Computed values

[PBEsol on HSE06 bands + SOC] tetragonal ordered Sc₀.₅In₀.₅N [P4̄m2, tetragonal], +0.75% [001] uniaxial strain: mean mobility of electrons over crystal directions at 300 K = 679.5 cm2/V·s, electron mobility μ_e in the loading direction at T = 300 K = 555.7 cm2/V·s, mean electron mobility transverse to the applied stress at 300 K = 741.4 cm2/V·s, orientation-averaged mobility of holes at 300 K = 43.17 cm2/V·s, hole mobility along the stress direction at 300 K = 50.85 cm2/V·s, average hole mobility perpendicular to the stress at 300 K = 39.32 cm2/V·s
[B3LYP] NaVI3 [P63/mmc] (remark: not the ground state): calculated band gap = 3.1 eV
[r²SCAN] monoclinic In₂N₅Sc₂Y [C2/m, monoclinic] (remark: without LO-TO splitting): highest Γ-point phonon frequency = 592 cm⁻¹
[MACE-MPA-0 (machine-learned potential)] hexagonal Ag₃Mg₂Sr [P6/mmm, hexagonal]: softest optical mode frequency at q = 0 (negative if unstable) = -34.48 cm⁻¹
[r²SCAN] orthorhombic ordered In₀.₂₅Ga₀.₇₅P₀.₂₅Sb₀.₇₅ [Pmm2, orthorhombic]: highest zone-center phonon frequency of the computed cell = 324.7 cm⁻¹
[vdW-DF3-opt1] hexagonal MgMoN₂ [P6₃/mmc, hexagonal], (101̄0) plane strained biaxially by +4.5%, remaining dimensions unchanged: softest optical mode frequency at q = 0 (negative if unstable) = 93.92 cm⁻¹
[PET-OMat-S (machine-learned potential)] tetragonal CGe₁₃ [I4̄m2, tetragonal]: softest optical mode frequency at q = 0 (negative if unstable) = 47.86 cm⁻¹, κ_l,avg (300 K) = 14.51 W/mK, κ_lat ⊥ c at 300 K = 16.75 W/mK, isotopically pure lattice thermal conductivity κ_pure at 300 K, averaged over x, y and z = 15.53 W/mK
[GGA-PBEsol] rhombohedral RbRhS₂ [R3̄m, rhombohedral] (remark: without LO-TO splitting): highest Γ-point phonon frequency = 323 cm⁻¹
[rVV10] PtIn2 [Fm-3m] (remark: without LO-TO splitting): highest Γ-point phonon frequency = 126 cm⁻¹
[HSE06] tetragonal ordered SrS₀.₅Te₀.₅ [P4/mmm, tetragonal], cell parameters taken from Ba₂STe: calculated smallest valence-to-conduction band gap at the same k-point = 3.073 eV
[r²SCAN] CdZn4S4Te [R3m]: softest optical mode frequency at q = 0 (negative if unstable) = 34.34 cm⁻¹
[r²SCAN] rhombohedral BaCdO₈S₂ [R3̄, rhombohedral] (remark: without LO-TO splitting): highest Γ-point phonon frequency = 1161 cm⁻¹
[HSE06] BeZn3S2Se2 [Amm2]: calculated smallest valence-to-conduction band gap at the same k-point = 3.115 eV, harmonic mean of the directional hole effective masses = 0.395 mₑ
[PET-OMat-S (machine-learned potential)] cubic perovskite BaMoO₃ [Pm3̄m, cubic], -1% [001] uniaxial strain: softest optical mode frequency at q = 0 (negative if unstable) = 126.8 cm⁻¹
[r²SCAN] tetragonal LiO [P4₂/mnm, tetragonal], under 3 GPa pressure: average volume per atom = 9 Å³/atom; vs lab value: LiO (P63/mmc) at ambient pressure: volume 8.37 Å³/atom (diffraction)
[HSE06] orthorhombic ordered Ga₀.₇₅Al₀.₂₅P₀.₂₅As₀.₇₅ [Amm2, orthorhombic], +1.5% (001) biaxial strain: calculated smallest valence-to-conduction band gap at the same k-point = 1.531 eV, E_strain = 3.914 meV atom⁻¹, mean in-plane stress σ_∥ (positive = tensile) = 1.842 GPa
[r²SCAN] tetragonal ordered Sc₄ZrZn₀.₅Hg₀.₅ [I4/mmm, tetragonal], +1% [110] uniaxial strain: lattice constant a = 4.620 Å, unit-cell parameter c = 26.04 Å, crystal density = 4.828 g/cm³, ⟨d_NN⟩ = 3.076 Å, shortest Zn–neighbor distance in the first coordination shell = 2.958 Å, longest Zn–neighbour distance in the first coordination sphere = 3.279 Å
[r²SCAN] monoclinic ordered Mg₀.₂Cd₀.₈Te₀.₆S₀.₄ [Cm, monoclinic] (remark: doubtful): static dielectric constant = 10
[PET-OMat-S (machine-learned potential)] In3Al2N3As2 [R3m]: average volume per atom = 18 Å³/atom
[r²SCAN] SrIr2O6 [P-31m], +1.8% shear strain between [11-20] and [1-100] (remark: doubtful): E_strain = 0.572 meV atom⁻¹, tangential stress = 0.731 GPa
[r²SCAN] tetragonal Au₂GaLuS₄ [I4̄, tetragonal]: formation energy per atom = -0.8 eV/atom
[r²SCAN] Ga2Al2PSb3 [Fmm2]: crystal density = 4.588 g/cm³, ⟨d_NN⟩ = 2.497 Å, lattice constant a = 8.461 Å, unit-cell edge length b = 8.462 Å, unit-cell parameter c = 11.93 Å, mean nearest-neighbour (NN) distance of antimony for a coordination number of 4 = 2.654 Å
[HISS] chalcopyrite As₂CdSi [I4̄2d, tetragonal], -1% (100) biaxial strain (remark: without LO-TO splitting): highest Γ-point phonon frequency = 417 cm⁻¹
[r²SCAN] rhombohedral Mn₄S₂Te₃Zn [R3m, rhombohedral], cell parameters taken from ZnCd₄S₂Te₃: magnetic moment per atom = 2.0 μ_B/atom
[rev-vdW-DF2] monoclinic AuBi₃Co [P2₁/m, monoclinic], (001) plane strained biaxially by +2%, remaining dimensions unchanged: calculated band gap = 0.0 eV
[GGA-PBEsol] HgPbS2 [P-4m2], at 0.5 GPa: softest optical mode frequency at q = 0 (negative if unstable) = 12.03 cm⁻¹
[HSE06] tetragonal Al₂LaNi₅ [I4/mmm, tetragonal] (remark: without LO-TO splitting): highest Γ-point phonon frequency = 382 cm⁻¹
[r²SCAN] β-N₄Si₃, -2% [0001] uniaxial strain (remark: without LO-TO splitting): highest Γ-point phonon frequency = 1088 cm⁻¹; vs lab value: unstrained N4Si3 (beta, P63/m): highest zone-centre phonon 1045 cm⁻¹ (ceramic, 300 K, micro-Raman)
[MACE-MPA-0 (machine-learned potential)] monoclinic CrNb₆ [C2/m, monoclinic]: average volume per atom = 17 Å³/atom
[GGA-PBEsol] La2LiZnSi2 [P-6m2], on the lattice of La2CuZnSi2: phonon resistivity ρ_ph perpendicular to c at T = 300 K = 107.9 μΩ cm, 300 K lattice-scattering resistivity along c = 186.6 μΩ cm, total EPC strength λ = 0.772, electron mean free path λ (300 K) = 1.926 nm
[r²SCAN] beta-Br₂Sr [Fm3̄m, cubic]: κ_l,avg (300 K) = 1.530 W/mK, isotopically pure lattice thermal conductivity κ_pure at 300 K, averaged over x, y and z = 1.533 W/mK
[GGA-PBEsol] orthorhombic Ag₅AuHf₆ [Cmm2, orthorhombic]: density of states within about 0.4 eV of the Fermi energy = 0.498 states/eV per atom, Hill shear modulus = 59.37 GPa, E_VRH = 155.6 GPa, isotropic Poisson ratio (VRH) = 0.310, v_L (polycrystal) = 4.030 km/s, shear sound speed (polycrystalline) = 2.114 km/s